At the DFT-r2SCAN level, orthorhombic Ti5NbRu6 in Immm, #71 shows a heat of formation of -0.76 eV/atom.
According to DFT (LDA), orthorhombic Ni3Al in Cmmm, #65 has a heat of formation of -0.38 eV/atom. In the lab, Ni3Al (Pm-3m) shows a formation enthalpy of -162 kJ/mol, or -0.4198 eV/atom (solution calorimetry).
According to PBE+U, rhombohedral KYNi6O8 in R-3, #148 has a heat of formation of -1.37 eV/atom.
According to r2SCAN+SOC, tetragonal V5W3Pd4 in I4mm, #107 (I4mm ordering, 33% unlike pairs) (remark: doubtful: it includes the strain energy of another functional's geometry) has a heat of formation of -0.07 eV/atom.